Calculated properties

learned potential, on a structure that it relaxed and DFT didn't predicts that a (112̄1) slab of C40 niobium disilicide (P6₂22) (slab: large) has a machine-learning force field (MLFF) adsorption energy ΔE_ads of F at a geometry relaxed only with the MLFF of -1.42 eV.
hybrid DFT (HSE06) gives GdAgGe₂₈Te₆Se₂₄ (Pm) a theoretical band gap of 1.04 eV.
DFT (r2SCAN) gives BaSrTi2O6 (Fm-3m) a shear elastic modulus of 121 GPa and a tensile modulus of 297 GPa.
Measurements on Zr3N4 (I-43d) find a volume of 10.94 Å³/atom (diffraction). DFT (r2SCAN) gives trizirconium tetranitride (I4₁32) a V/N of 13.6 Å³ per atom.
hybrid DFT (HSE06) predicts that Ba₃Ge₂Po₆ (R3̄c) has a heat of formation of -0.98 eV atom⁻¹.
DFT (r2SCAN) gives a (110) slab of Ca₅Sn₂ (Cccm) an E_vac − EF of 2.44 eV.
r²SCAN+rVV10 gives Mg₈Ga₁₁Sn₈As₂₇ (I4̄m2) a V/N of 25.3 Å³ per atom.
r²SCAN+rVV10 predicts that CdGe3Se4 (R3m) has a magnetic moment per atom of 0.00 Bohr magnetons per atom.
DFT (r2SCAN) gives the (01-13) surface of NaY2Al7C7 (P-3m1) (remark: may be polar) an E_surf of 1.74 J m-2.
DFT (PBEsol) gives Zr2Ta3C4Bi2 (P-3m1) a V/N of 15.5 Å³ per atom.
DFT (r2SCAN) gives HfRuIrIn (P4₂/mmc) a heat of formation of -0.69 eV atom⁻¹.
r²SCAN+rVV10 predicts that Sc2Ge3Br (Cmcm) has a V/N of 20.0 Å³ per atom.
HSE06, of the electrons alone, at long wavelengths gives SrCa2WO6 (R3) a birefringence δ of 0.028 and a refractive index n of 1.914.
DFT (r2SCAN) predicts that Fe₆SiSb₃ (P6₃/m) has a shear elastic modulus of 22 GPa and a tensile modulus of 61 GPa.
DFT (r2SCAN) predicts that Y2BiO (P4/nmm) has a magnetic moment per atom of 0.00 Bohr magnetons per atom.
hybrid DFT (HSE06) predicts that PbCoMnF₆ (P312) has a theoretical direct gap Eg^dir of 4.93 eV, a crystallographic density Dx of 5.25 g/cc and an energy relative to the most stable decomposition products of 9 meV atom⁻¹.
DFT (r2SCAN) predicts that MgBeF₄ (I4₁/a) has a magnetic moment per atom of 0.00 Bohr magnetons per atom.
DFT (r2SCAN) gives NaLaZr₂O₆ (Pmc2₁) a V/N of 13.4 Å³ per atom.
HSE06 with spin-orbit coupling where it matters, at 300 K predicts that cadmium perrhenate (Pa3̄) (carriers: electrons) has a HSE06 electron DOS mass of 4.71 m_e.
DFT (r2SCAN) predicts that V2Mo15In2 (P4/mmm) has a crystallographic density Dx of 9.48 g/cc, an energy relative to the most stable decomposition products of 75 meV atom⁻¹, an E_coh of 5.17 eV atom⁻¹ and a total DOS at the Fermi energy of 0.70 per eV per atom.
the study of adsorption in HSE06+D4 (starting from r²SCAN's structures) predicts that a (010) slab of CuMg₂InW₄O₁₆ (P2/c) (slab: large) has an E_ads of CO (HSE06+D4) of -0.93 eV.
DFT (r2SCAN) gives a (001) slab of CoGa₂N₃ (P4̄m2) an IP of 5.43 eV.
r²SCAN+rVV10 gives Hf₆Ge₇Se₇ (P4/nmm) a heat of formation of -0.98 eV atom⁻¹.
r²SCAN+rVV10 gives Mn(SCN)2 (C2/m) a magnetic moment per atom of 0.00 Bohr magnetons per atom.
DFT (r2SCAN) predicts that a (201̄) slab of Ag₅MgBeAl₅Te₁₂ (C2) has an E_surf of 0.33 J m-2.
Experimentally, Ba3V2O8 (R-3m) has a band gap of 3.8 eV (powder, diffuse reflectance). DFT (r2SCAN) predicts that gurimite (barium orthovanadate) has a theoretical direct gap Eg^dir of 4.35 eV.
RPA, on RPBE's structures predicts that the (001) surface of OsIrAl3 (I4mm) (sites: 2) has a CO adsorption energy (RPA) of -1.66 eV.
DFT (r2SCAN) gives Mg₂Hf₅O₁₂ (P1) a shear elastic modulus of 87 GPa and a tensile modulus of 227 GPa.
DFT (r2SCAN) predicts that TiV₂Tc₂Ru (Cmmm) has a shear elastic modulus of 127 GPa and a tensile modulus of 328 GPa.
the study of doping limits (r²SCAN, against HSE06's band edges) predicts that Mg₂CdO₃ (P3̄m1) has an upper limit of the Fermi level under n-type doping, measured down from the CBM of 0.36 eV and a p-type dopability limit above the valence band edge of 0.65 eV.
hybrid DFT (HSE06) predicts that CuMgF6 (P-1) has a theoretical direct gap Eg^dir of 1.90 eV.
r²SCAN+U predicts that coulsonite (FeV₂O₄) has a theoretical band gap of 1.05 eV.